DFT results

We ran r2SCAN on Co₂NBr (P-4m2) (remark: doubtful) and found that its density of states within about 0.2 eV of the Fermi level is 0.542 states/eV per atom.

When TiPd₂Zn (Fm-3m) is calculated with PBEsol, the density of states within about 0.2 eV of the Fermi level is 0.775 states/eV per atom and the mean Fermi velocity is 3.621 10⁵ m/s.

We ran PBE on PtCu₃Sn₄ (P2/m) (biaxially strained by +2% in the (010) plane, cell otherwise fixed) and found that its density of states within about 0.2 eV of the Fermi level is 0.381 states/eV per atom, its energy relative to the unstrained cell is 8.663 meV/atom and its mean in-plane stress, positive in tension is 3.328 GPa.

When ordered Sn₀.₅Ge₀.₅ (C2/m) (ε_biax = +3% in the (010) plane) is calculated with rSCAN, the density of states within about 0.2 eV of the Fermi level is 0.423 states/eV per atom.

We ran r2SCAN on Cu₅NiSn₂ (Pmm2) and found that its density of states within about 0.2 eV of the Fermi level is 0.334 states/eV per atom.

We ran SCAN on ordered Ta₀.₅Nb₀.₅N (Imm2) (in the unit cell of TaWN₂) and found that its density of states within about 0.2 eV of the Fermi level is 0.052 states/eV per atom.

We ran PBE on MnFe₆Pt (Cmmm) (4.5 GPa) and found that its density of states within about 0.2 eV of the Fermi level is 1.034 states/eV per atom, its spin polarisation near the Fermi level is 16.97 % and its largest spin moment on one atom is 2.447 μB.

When ReVS₂Se₂ (P3m1) is calculated with r²SCAN+rVV10, the density of states within about 0.2 eV of the Fermi level is 0.850 states/eV per atom.

When Sc2InP3 (P-6m2) is calculated with r2SCAN, the density of states within about 0.2 eV of the Fermi level is 0.172 states/eV per atom.

When stannite copper manganese tin sulfide (I-42m) is calculated with PBEsol, the density of states within about 0.2 eV of the Fermi level is 0.131 states/eV per atom, the spin polarisation near the Fermi level is 19.01 % and the largest spin moment on one atom is 3.990 μB. In the lab, it shows an ordered moment of 4.28 μB (for Mn, at 2 K, by neutron diffraction, on a single crystal).

When Co₂AgCu₃ (Pm) (in the unit cell of Pt₂AgCu₃) is calculated with r2SCAN, the density of states within about 0.2 eV of the Fermi level is 0.502 states/eV per atom, the spin polarisation near the Fermi level is -43.75 % and the largest spin moment on one atom is 2.047 μB.

We ran r²SCAN+rVV10 on AuSbAsCl (P3m1) and found that its density of states within about 0.2 eV of the Fermi level is 0.370 states/eV per atom.